Calculated properties

compound  symmetry  case  theory  remark  result  observed
Sc3SeS2  Immm  (100) surface, 7.4 Å film  DFT (PBEsol)  -  work function 3.2 eV  -
Sc5SbTe4  I4/m  substitutional Se on the Te site, 1 out of 12  r2SCAN+SOC  -  density of states within about 0.4 eV of the Fermi level 0.669 states/eV per atom  -
Ni-Pd-Au-Al compound Ni7PdAu6Al2  C2  -  DFT (r2SCAN)  -  mean distance from Pd to its 12 nearest neighbours 2.729 Å; mean distance from Ni to its 12 nearest neighbours 2.688 Å  -
Co-Ni-Ag-Al compound CoNi2AgAl4  P4/mmm  neutral Co-site vacancy, relative to the pure elements, supercell of 32 atoms  SevenNet-0 (machine-learned potential)  -  formation energy 0.7 eV  -
NbC (columbium carbide)  P63/mmc  neutral Nb-site vacancy (site 1 of 2), 48-site supercell  hybrid DFT (HSE06)  -  density of states within about 0.4 eV of the Fermi level 0.276 states/eV per atom  -
Mg-Y-Pd-Au compound MgYPdAu  F-43m  -  rMS-RPBEl  -  density of states within about 0.2 eV of the Fermi level 0.561 states/eV per atom; mean Fermi velocity 7.150 10⁵ m/s  -
AlB2-type yttrium diboride  -  substitutional Pd on the Y site, 1 out of 18  AM05  -  density of states within about 0.4 eV of the Fermi level 0.330 states/eV per atom  -
Sc5Bi3O4S8  Imm2  -  r2SCAN+D3(BJ)  -  mean distance from Sc to its 4 nearest neighbours 2.391 Å  -
AlB2-type VB2  P6/mmm  Ga substituting for B, 1 in 16  DFT (PBEsol)  -  density of states within about 0.4 eV of the Fermi level 0.405 states/eV per atom  -
RaI3Br  P1  -  DFT (r2SCAN)  doubtful: the cell and its end members may not have kept one structure  energy of mixing from RaI4 and RaBr4 in the P-1 structure -21.94 meV/atom  -
Ta-W compound Ta10W  C2/m  (001)-oriented surface, film thickness 12.3 Å  DFT (r2SCAN)  -  mean distance to the nearest neighbour 2.717 Å; distance between the film's outermost nuclei 11.11 Å; shortest distance between two atoms 2.552 Å  -
Pd-Cu-Bi compound Pd9Cu2Bi  P4/mmm  -  DFT (PBEsol)  -  density of states within about 0.4 eV of the Fermi level 0.845 states/eV per atom  -
KZn2BO3Br2  R32  -  hybrid DFT (HSE06)  -  calculated widest gap near the Fermi level 5.139 eV; calculated gap between filled and empty levels 5.139 eV  optical gap = 6.01 eV (UV absorption edge)
Al2O3 (aluminum(III) oxide)  Pm  substitutional Cl on the O site (site 8 of 9), 1 out of 18  DFT-LDA  doubtful: it includes the strain energy of another functional's geometry  substitution energy 5.4 eV  -
RbAgSiF6  P312  neutral native Rb interstitial, 27-site supercell  vdW-DF3-opt1  -  calculated widest gap near the Fermi level 2.673 eV; calculated gap between filled and empty levels 0.000 eV  -
Sb4TeSe3Br4  P3m1  -  HSE06+D3  -  elastic constant C44 5.73 GPa; energy of mixing from SbTeBr and SbSeBr in the P3m1 structure 0.784 meV/atom; Poisson's ratio (Hill average) 0.270  -